Calculated properties

Task: estimate the PBE result for tetragonal CaMnSO2 in No. 123 (6 GPa).
Answer: computed band gap 0.00 eV

Task: estimate the PBEsol result for hexagonal zirconium aluminum nitride Zr4AlN3 in No. 194.
Answer: energy of formation -1.61 eV/atom

Task: estimate the PBE result for NaRb3H4 in Pmmm (+0.5% uniaxial strain along [010]).
Answer: volume 24.2 Å³/atom

Q: What does PET-OMAD-S (machine-learned potential) give for monoclinic tungsten molybdenum nitride W3Mo5N8 in No. 12?
A: The bulk modulus is 356 GPa.

Task: estimate the PBEsol result for MnP-type NiSi in Pnma (+2.25% shear strain between [100] and [010]).
Answer: density of states within about 0.2 eV of the Fermi level 0.286 states/eV per atom

Q: What does r²SCAN give for hexagonal SiPb in No. 186 (lattice fixed to that of SiIn)?
A: The density of states within about 0.2 eV of the Fermi level is 0.234 states/eV per atom and the mean Fermi velocity is 4.952 10⁵ m/s.

Q: What does PBE+D3(BJ) give for trigonal Ga4TeSeS2 in No. 156?
A: The volume is 24.1 Å³/atom.

Q: What does r²SCAN give for rhombohedral calcium zinc oxide Ca3ZnO4 in No. 166?
A: The volume is 12.7 Å³/atom.

Task: estimate the LDA result for cubic LaAlO3 in No. 221 (3 GPa).
Answer: volume 10.4 Å³/atom
Experiment gives LaAlO3 (Pm-3m) at ambient pressure a volume of 11.11 Å³/atom (diffraction).

Q: What does AM05 give for hexagonal CO2 in No. 180 (12 GPa) (remark: doubtful)?
A: The mean electron mass is 0.79 m_e.

Q: What does PBEsol give for cubic ruthenium germanide RuGe in No. 221 (ε_[001] = +1.2%, uniaxial)?
A: The density is 10.63 g/cm³, the mean distance to the nearest neighbour is 2.603 Å, the shortest distance from Ge to its first shell of neighbours is 2.603 Å, the longest distance from Ge to its first shell of neighbours is 2.603 Å and the mean transverse strain is -0.288 %.

Q: What does RPBE give for monoclinic indium gallium aluminum nitride InGa3Al2N6 in No. 8 (ε_[010] = -1%, uniaxial)?
A: The mean electron mass is 0.20 m_e.

Task: estimate the PBEsol result for tetragonal In3Te2S in No. 139 (1.5 GPa).
Answer: density of states within about 0.2 eV of the Fermi level 0.427 states/eV per atom

Task: estimate the PET-OMat-S (machine-learned potential) result for orthorhombic intermetallic TiMoAl4 in No. 22.
Answer: lowest optical phonon at the zone centre (negative if imaginary) 19.88 cm⁻¹

Task: estimate the PBEsol result for trigonal cadmium mercury telluride CdHgTe2 in No. 156 (1 GPa).
Answer: lattice constant a 4.560 Å, lattice constant c 7.479 Å, density 7.006 g/cm³, mean distance to the nearest neighbour 2.795 Å, shortest distance from Hg to its first shell of neighbours 2.798 Å and longest distance from Hg to its first shell of neighbours 2.804 Å

Q: What does HSE06@PBE give for a two-dimensional structure of SnGeSe4?
A: The electron affinity is 5.36 eV.